Calculated properties

| formula | space group | system | method | remark | result | experiment |
|---|---|---|---|---|---|---|
| beta-HfBaP2O8 | - | -0.75% equibiaxial strain in (0001) | r2SCAN | - | volume 14.9 Å³ per atom | - |
| MgBeGe2As4 | I-4 | on the lattice of MgBeSi2As4 | TM | - | calculated smallest direct gap 1.069 eV | - |
| Zr3Mg | Pmm2 | - | PBEsol | - | mean Fermi velocity 2.117 10⁵ m/s; shear modulus (Hill average) 31.01 GPa; Young's modulus (Hill average) 82.51 GPa; Drude plasma energy (mean over directions) 2.763 eV; resistivity times mean free path, ρλ (mean over directions) 17.36 10⁻¹⁶ Ω m²; Poisson's ratio (Hill average) 0.331 | - |
| ScSi2 | Cmcm | - | OFR2 | - | density of states within about 0.2 eV of the Fermi level 0.381 states/eV per atom | - |
| ordered W0.4Mo0.6C | P-6m2 | - | r2SCAN | - | resistivity at 300 K 10.3 μΩ cm | - |
| Cd2Cs2SPo2 | C2/m | uniaxial strain ε = +2% along [001] | B1WC | - | calculated band gap 1.77 eV | - |
| Sc2O2S | P-3m1 | uniaxial strain ε = -4.5% along [0001] | PET-OMat-S+D3(BJ) (machine-learned potential) | - | energy relative to the unstrained cell 15.78 meV/atom; uniaxial stress, positive in tension -8.463 GPa | - |
| EuAgSeF | P4/nmm | +1% uniaxial strain along [110] | HSE06 | - | volume 20.3 Å³ per atom | unstrained EuAgSeF (P4/nmm): volume 19.89 Å³/atom (293 K, diffraction) |
| Ba4N3F | Pm-3m | - | r2SCAN-L | - | density of states within about 0.2 eV of the Fermi level 1.444 states/eV per atom | - |
| OsCs2O2F4 | C2/m | - | PBEsol | doubtful | mean electronic relative permittivity 2.771; long-wavelength refractive index (mean over directions) 1.665 | - |
| GaZnCd4 | P4/mmm | - | r2SCAN | - | density 8.079 g/cm³; mean distance to the nearest neighbour 2.979 Å; lattice constant a 3.054 Å; lattice constant c 12.89 Å; mean distance from the Cd site to its first shell of neighbours 3.100 Å | - |
| In4SbP3 | Cm | - | r2SCAN+D4 | - | volume 27.6 Å³ per atom | - |
| BiZnCu | Cmcm | - | LDA | - | volume 19.3 Å³ per atom | - |
| chalcopyrite MgSiN2 | I-42d | under an applied pressure of 20 GPa | PBEsol | without LO-TO splitting | top optical phonon 968 cm⁻¹ | MgSiN2 (wurtzite-derived orthorhombic, Pna21) at ambient pressure: highest zone-centre phonon 1026 cm⁻¹ (powder, Raman) |
| ZnNi2Pd | P4/mmm | - | r2SCAN | - | density 9.775 g/cm³; mean distance to the nearest neighbour 2.551 Å; lattice constant a 3.607 Å; lattice constant c 3.775 Å; mean distance from the Zn site to its 12 nearest neighbours 2.591 Å | - |
| stannite SnHgCu2S4 | - | -1.5% equibiaxial strain in (001) | MACE-MPA-0 (machine-learned potential) | without LO-TO splitting | top optical phonon 319 cm⁻¹ | - |
| B2 MnNi | Pm-3m | uniaxial strain ε = +4.5% along [001] | LDA | - | calculated band gap 0.00 eV | unstrained MnNi (L1_0, P4/mmm): band gap 0 eV (a metal, no gap) |
| CoNiCu8 | P2/m | - | PBEsol | - | energy of formation 0.04 eV per atom | - |
| PdNb3 | Pm-3n | - | HSE06 | - | density of states within about 0.4 eV of the Fermi level 0.760 states/eV per atom | - |
| BiK2LiCl6 | R3 | - | PBEsol | - | hole mass (harmonic mean over directions) 1.987 m_e; shear modulus (Hill average) 6.54 GPa; Young's modulus (Hill average) 17.69 GPa; elastic constant C11 35.50 GPa; elastic constant C12 21.28 GPa | - |
| TaV2ZrN4 | P2/m | - | r2SCAN+rVV10 | - | net moment 0.46 μB per atom | - |
| AlLaSb2S6 | R3m | - | DD-r2SCANH | - | calculated smallest direct gap 1.613 eV | - |
| 2H-SnS2 | P-3m1 | -1.5% biaxial strain in the (0001) plane | rev-vdW-DF2 | - | energy relative to the unstrained cell 4.877 meV/atom; mean in-plane stress, positive in tension -2.249 GPa | - |
| ordered HfSe1.5Te0.5 | P3m1 | - | optB88-vdW | - | density of states within about 0.2 eV of the Fermi level 0.190 states/eV per atom | - |
| SiC | P-6m2 | uniaxial strain ε = +1% along [11-20] | r2SCAN+rVV10 | without LO-TO splitting | top optical phonon 1013 cm⁻¹ | unstrained SiC (3-layer polytype, F-43m): highest zone-centre phonon 795 cm⁻¹ (Raman) |
| Sn2Al3RuZr3 | P-62m | - | r2SCAN+rVV10 | doubtful: it includes the strain energy of another functional's geometry | energy of formation -0.57 eV per atom | - |
| Al4Ta | R-3m | - | PBEsol | - | resistivity times mean free path, ρλ (along c) 17.42 10⁻¹⁶ Ω m² | - |
| Hf3S2Se3Te | Cm | constrained to the Mo3S2Se3Te lattice | HSE06+D3(BJ) | - | calculated band gap 0.00 eV | - |
| ordered MgS0.6Se0.2Te0.2 | Imm2 | [100]–[010] shear strain: +6.75% | vdW-DF-cx | - | calculated smallest direct gap 1.927 eV | - |
| IrLu2MgO6 | R-3 | - | PBEsol+SOC | - | net moment 0.04 μB per atom | - |
| Zn3BeS3Se | R3m | - | r2SCAN | - | density 4.172 g/cm³; mean distance to the nearest neighbour 2.231 Å; lattice constant a 7.526 Å; lattice constant c 9.258 Å; mean distance from the Be site to its 4 nearest neighbours 2.177 Å | - |
| Al2Fe2La2C | C2/m | +1.6% equibiaxial strain in (001) | SevenNet-l3i5 (machine-learned potential) | - | volume 18.9 Å³ per atom | - |